Benchmark for Ca2Nb2O6F (Fd-3m)

### Volume
| source | value | notes |
|---|---|---|
| DFT (PBEsol) | 12.45 Å³/atom | calculated |
| lab | 12.95 Å³/atom | diffraction |